First-principles data

SiC(112̄0) (R3̄m), t_film = 9.2 Å
functional: LDA
calculated electronic band gap: 0.00 eV
measured: bulk SiC (P63mc): band gap 3.33 eV (optical)

rutile-type MgH₂(100), t_film = 6.8 Å
functional: r2SCAN+D3(BJ)
ionization potential: 6.27 eV